r²SCAN predicts that the (01-18) Al3Si2 surface in R-3m has a surface energy of 0.79 J/m².
r2SCAN+U predicts that LuVWO6 in Pna2_1 has a bulk modulus of 181 GPa.
r2SCAN+rVV10 gives Cd4Sb3As in Pc a bulk modulus of 52 GPa.
r2SCAN+rVV10 gives the (100) surface of Cs4Cd2GeSiTe8 in P-42m a surface energy of 0.29 J/m².
r²SCAN predicts that CaGa2O4 in P21/m has a formation energy of -2.43 eV per atom.
r²SCAN gives BaZnOS in P63mc a density of 4.85 g/cm³, an energy above competing phases of 66 meV/atom and a cohesive energy of 4.31 eV/atom.
r²SCAN predicts that TiSnO3 in R3m has a calculated band gap of 1.86 eV. As measured, TiSnO3 (R-3) has a band gap of 1.82 eV (powder, diffuse reflectance).
r²SCAN predicts that Zn2AsI in I-42d has a volume of 27.3 Å³ per atom.